Simulation summary

RbBeAuS2 (space group Cccm) / r2SCAN / mean atomic volume 23.0 Å3/atom
monoclinic CuAu(SeO3)2 (space group No. 14) / r2SCAN / mean atomic volume 13.3 Å3/atom
orthorhombic YPtSi2 (space group No. 71) / PBE / mean atomic volume 18.1 Å3/atom
gamma-Ca2SiO4 (space group Pnma) / HSE06 / mean atomic volume 13.8 Å3/atom [expt.: volume 13.81 Å³/atom (diffraction)]
trigonal YCuTe2 (space group No. 156) / HSE06 / mean atomic volume 28.6 Å3/atom
monoclinic ordered Cs0.5Rb0.5CrCl3 (space group No. 4) / r2SCAN+rVV10 / mean atomic volume 26.9 Å3/atom
tetragonal KGdTe4 (space group No. 125) / PBE / mean atomic volume 35.3 Å3/atom [expt.: volume 33.85 Å³/atom (diffraction)]
orthorhombic LiCuSi (space group No. 63) / r2SCAN / mean atomic volume 13.2 Å3/atom
monoclinic Pr2Lu4O9 (space group No. 8) / r2SCAN / mean atomic volume 14.1 Å3/atom
Ce2Rh3Ge5 (space group Ibam) / r2SCAN / mean atomic volume 18.4 Å3/atom
monoclinic La3CoSb4Te2 (space group No. 11) / r2SCAN / mean atomic volume 28.9 Å3/atom
rhombohedral Y2Ir6P (space group No. 166) / r2SCAN / mean atomic volume 17.2 Å3/atom
rhombohedral Ag2BiNbO6 (space group No. 146) / r2SCAN / mean atomic volume 14.1 Å3/atom
TaBO4 (space group I41/amd) / r2SCAN / mean atomic volume 8.8 Å3/atom [expt.: volume 8.82 Å³/atom (diffraction)]
tetragonal MnGeO4 (space group No. 109) / r2SCAN+U+rVV10 / mean atomic volume 9.2 Å3/atom
K2ThO3 (space group P63/mcm) / r2SCAN / mean atomic volume 19.2 Å3/atom
orthorhombic ReIr (space group No. 51) / r2SCAN / mean atomic volume 14.3 Å3/atom
LiVF3 (space group R-3c) / PBE / mean atomic volume 11.6 Å3/atom
tetragonal CrPt (space group No. 123), ISPIN = 1 / PBE / mean atomic volume 13.6 Å3/atom
tetragonal Li3NbO4 (space group No. 121) / r2SCAN / mean atomic volume 11.3 Å3/atom [expt.: Li3NbO4 (C2/m): volume 9.39 Å³/atom (20 K, diffraction)]
cubic Laves phase YbAl2 / r2SCAN / mean atomic volume 20.0 Å3/atom
rhombohedral Li3YCl6 (space group No. 146) / r2SCAN+rVV10 / mean atomic volume 21.2 Å3/atom
Ba2Mn2O5 (space group Pbam) / r2SCAN+U+rVV10 / mean atomic volume 13.9 Å3/atom
triclinic KVWCl6 (space group No. 1) / HSE06 / mean atomic volume 29.9 Å3/atom
NaCr5S8 (space group P2/m) / r2SCAN / mean atomic volume 18.5 Å3/atom
monoclinic LiScS2 (space group No. 5) / r2SCAN / mean atomic volume 17.8 Å3/atom
orthorhombic NiCl3 (space group No. 43) / PBE / mean atomic volume 22.8 Å3/atom
SrMn2O4 (space group Ama2) / r2SCAN+U+rVV10 / mean atomic volume 11.7 Å3/atom
Pb(OH)2 (space group Fdd2) / r2SCAN+rVV10 / mean atomic volume 12.5 Å3/atom
Rb2Ni(PO4)(OH) (space group Cc) / r2SCAN / mean atomic volume 16.0 Å3/atom
Y4Cu3AuO12 (space group Pm) / r2SCAN / mean atomic volume 12.4 Å3/atom
NiBe (space group Pm-3m), no spin / r2SCAN / mean atomic volume 8.7 Å3/atom